According to GGA-PBEsol, the (11-20) surface of NaNbO3 [R3c] (11.0 Å film) has a calculated band gap of 2.55 eV. When bulk NaNbO3 (Pbcm) is measured, the band gap is 3.78 eV (295 K, spectroscopic ellipsometry).

At the PBE0@PBE level, a free-standing 2D crystal of trigonal MoSeTe [P-3m1] (1 layer) shows a calculated band gap of 2.50 eV.

According to LAK, a free-standing 2D crystal of PbS has a calculated band gap of 1.60 eV.

At the HSE06@PBE level, orthorhombic GeSiO4 [C2221] shows a calculated band gap of 6.32 eV.

According to SCAN, GeSn2N4 [P21/m] has a calculated band gap of 0.85 eV.

According to PW91, the (0 0 1) surface of TiN (14.9 Å film) has a calculated band gap of 0.00 eV. Experiment gives bulk TiN (rock-salt (B1), Fm-3m) a band gap of 0 eV (a metal, no gap).

At the vdW-DF-cx level, the (11-20) surface of rhombohedral Al4C2Si [R-3m] (8.9 Å film) shows a calculated band gap of 0.00 eV.

According to GGA-PBE, the (1 1 0) surface of rock-salt NaBr [Fm-3m] (8.4 Å film) has a calculated band gap of 3.73 eV. Experimentally, bulk NaBr (Fm-3m) has a band gap of 7.1 eV.